With GFN1-xTB (tight binding), we obtain for SiSn [Pm-3m] (at 2 GPa) an atomic volume of 17.0 A^3/atom.
With CHGNet 0.3.0 (machine-learned potential), we obtain for BaPbSn2O6 [Pmm2] (at 4 GPa) an atomic volume of 14.1 A^3/atom.
With PBE, we obtain for Ba$_2$CdGeO$_5$ [Pmm2, no. 25] (at 6 GPa) an atomic volume of 16.2 A^3/atom.
Calculations on PbGeSiO$_6$ [P2, no. 3] with SCAN yield an atomic volume of 17.6 A^3/atom.
Calculations on La$_2$PtSi$_6$ [Amm2, no. 38] (-2.4% biaxial strain in the (001) plane) with PBEsol yield an atomic volume of 19.3 A^3/atom.
Calculations on zinc-blende CdTe [F-43m] with PBE yield an atomic volume of 36.4 A^3/atom. In experiments on CdTe (F-43m), the volume is 34.01 Å³/atom (diffraction).
With PBEsol, we obtain for CsLuC$_2$O$_6$ [C2/c, no. 15] (-2% uniaxial strain along [100]) an atomic volume of 15.0 A^3/atom.
Calculations on Rh$_2$InGe$_3$ [Fmm2, no. 42] with PET-MAD-S 1.6 (machine-learned potential) yield an atomic volume of 16.7 A^3/atom.
With r2SCAN, we obtain for PtNiSi [F-43m] (at 15 GPa) an atomic volume of 13.4 A^3/atom.
Calculations on ordered Hg$_{0.5}$Cd$_{0.5}$Se [P3m1, no. 156] (at 4 GPa) with MACE-MPA-0 (machine-learned potential) yield an atomic volume of 28.2 A^3/atom.
Calculations on CoNi$_4$Si$_{10}$ [Immm, no. 71] (-2% biaxial strain in the (100) plane) with PBEsol yield an atomic volume of 12.6 A^3/atom.
With PBEsol, we obtain for MgZnO2 [P3m1] an atomic volume of 11.9 A^3/atom.